{"compound": "popovite (Cu5O2(AsO4)2)", "method": "PBE0", "Eg (PBE0) [eV]": 3.90}
{"compound": "NdScO3", "space_group": "P63cm", "method": "PBE0", "remark": "4f levels left out", "Eg (PBE0) [eV]": 5.67, "measured": "NdScO3 (Pnma): band gap = 5.52 eV (film, ellipsometry)"}
{"compound": "MgZn3O4", "space_group": "Cm, no. 8", "method": "PBE0", "Eg (PBE0) [eV]": 3.77, "measured": "MgZn3O4 (alloy, P63mc): band gap = 3.83 eV (film, optical absorption)"}
{"compound": "TlTiSbO6", "space_group": "P312, no. 149", "method": "PBE0", "Eg (PBE0) [eV]": 3.76}
{"compound": "SnSb4O12", "space_group": "Pbcn, no. 60", "method": "PBE0", "Eg (PBE0) [eV]": 3.91}